1. Ir1 Rh5 V2 (space group I4/mmm, no. 139): PBEsol electronic DOS in a window of about ±0.4 eV centered on the Fermi energy 0.719 states/eV per atom, modulus of rigidity (Hill average) 188.0 GPa, Hill-averaged Young's modulus 466.4 GPa, max. Γ phonon freq. (computed cell) 286.7 cm⁻¹, enthalpy of mixing ΔH_mix from the Pm-3m end members VIr₃ and VRh₃ -4.367 meV per atom, Poisson's ratio (Hill) 0.240
2. Au8 Cu1 Mn3 (space group C2/m, no. 12): r2SCAN electronic DOS in a window of about ±0.4 eV centered on the Fermi energy 0.359 states/eV per atom, spin polarization P close to the Fermi level -20.95 %, max. Γ phonon freq. (computed cell) 202.6 cm⁻¹, maximum atom-resolved spin moment 4.273 μ_B
3. CsCl-type LiPd (space group Pm-3m): SCAN electronic DOS in a window of about ±0.4 eV centered on the Fermi energy 0.328 states/eV per atom
4. C2 Mo1 Si1 Ti2 (space group P6₃mc, no. 186): N12 electronic DOS in a window of about ±0.4 eV centered on the Fermi energy 0.384 states/eV per atom
5. SrCa3P2 (space group R-3m): r2SCAN+D3(BJ) electronic DOS in a window of about ±0.4 eV centered on the Fermi energy 0.461 states/eV per atom, max. Γ phonon freq. (computed cell) 292.9 cm⁻¹, enthalpy of mixing ΔH_mix from the R-3m end members Sr₂P and Ca₂P 2.643 meV per atom
6. Cd1 Ir1 Sr2 (space group Cm, no. 8): PBEsol electronic DOS in a window of about ±0.4 eV centered on the Fermi energy 0.617 states/eV per atom, max. Γ phonon freq. (computed cell) 182.2 cm⁻¹
7. Cr1 N1 (space group P6₃mc, no. 186), constrained to the MoN lattice: PBEsol (remark: doubtful) electronic DOS in a window of about ±0.4 eV centered on the Fermi energy 0.638 states/eV per atom, spin polarization P close to the Fermi level 32.42 %, maximum atom-resolved spin moment 1.518 μ_B [measured: unstrained Cr1 N1 (orthorhombic antiferromagnetic, Pnma): ordered moment = 2.36 μB (for Cr, neutron diffraction)]
8. Ag6 Ba1 Mg4 Sr1 (space group P6/mmm, no. 191): r2SCAN electronic DOS in a window of about ±0.4 eV centered on the Fermi energy 0.444 states/eV per atom, max. Γ phonon freq. (computed cell) 254.4 cm⁻¹, enthalpy of mixing ΔH_mix from the P6/mmm end members SrMg₂Ag₃ and BaMg₂Ag₃ -1.049 meV per atom
9. Ni4 Ti1 (space group I4/m, no. 87): PBEsol electronic DOS in a window of about ±0.4 eV centered on the Fermi energy 1.245 states/eV per atom
10. Al6 As4 Ga1 N3 (space group R3m, no. 160), constrained to the GaAl₆N₃P₄ lattice: r2SCAN electronic DOS in a window of about ±0.4 eV centered on the Fermi energy 0.066 states/eV per atom
11. Cl6 Cs2 Cu1 Pd1 (space group I4/mmm, no. 139): MGGAC electronic DOS in a window of about ±0.4 eV centered on the Fermi energy 0.252 states/eV per atom
12. Bi2 Gd1 La1 Y2 (space group C2/m, no. 12): HSE06 electronic DOS in a window of about ±0.4 eV centered on the Fermi energy 0.608 states/eV per atom, spin polarization P close to the Fermi level 2.72 %, maximum atom-resolved spin moment 7.727 μ_B, enthalpy of mixing ΔH_mix from the I4/mmm end members LaYBi and GdYBi 17.84 meV per atom